Computed values

α-gallium oxide (R-3c), +2% (10-10) biaxial strain by GFN1-xTB (tight binding) -> volume per atom 10.7 A^3/atom [measured: unstrained Ga2O3 (C2/m): volume = 10.44 Å³/atom (273 K, diffraction)]
strontium sulfide (P6$_3$/mmc) by vdW-DF-cx -> volume per atom 27.5 A^3/atom [measured: SrS (Fm-3m): volume = 27.27 Å³/atom (diffraction)]
Ni$_2$CoFe (P4/mmm), +1% (001) biaxial strain by DFT-LDA -> volume per atom 10.3 A^3/atom
SnTiO$_4$ (I-4m2) by SCAN+rVV10 -> volume per atom 12.6 A^3/atom
Ga$_4$N$_3$P (Pm) by DFT (PBEsol) -> volume per atom 13.3 A^3/atom
GaCu$_3$S$_4$ (I-42m) by DFT (PBEsol) -> volume per atom 17.6 A^3/atom
K3Nb2BiO9 (P-3m1) by vdW-DF3-opt1 -> volume per atom 13.3 A^3/atom
Au$_3$Pt (C2/m), +2.4% (001) biaxial strain by EAM (force field) -> volume per atom 17.6 A^3/atom
strontium iodide (P-62m) by mBEEF -> volume per atom 40.1 A^3/atom [measured: SrI2 (Pbca): volume = 41.45 Å³/atom (diffraction)]
FeInF6 (R-3) by r2SCAN meta-GGA (remark: not the ground state; doubtful: two programs disagree under PBEsol) -> volume per atom 13.6 A^3/atom
ordered Ba0.5Ca0.5MoO4 (I-4) by WC -> volume per atom 14.7 A^3/atom
TiMg$_2$Se$_4$ (Fd-3m), under an applied pressure of 1.5 GPa by HSE06 hybrid DFT -> volume per atom 22.8 A^3/atom
KRbSeS (P3m1) by DFT (PBEsol) -> volume per atom 33.4 A^3/atom
CdAg$_2$SiSe$_2$Te$_2$ (C2) by DFT (PBEsol) -> volume per atom 27.6 A^3/atom
B2 CoTi by DFT-LDA (remark: doubtful) -> volume per atom 12.2 A^3/atom
Ga$_2$PAs (Cm) by DFT-LDA -> volume per atom 20.9 A^3/atom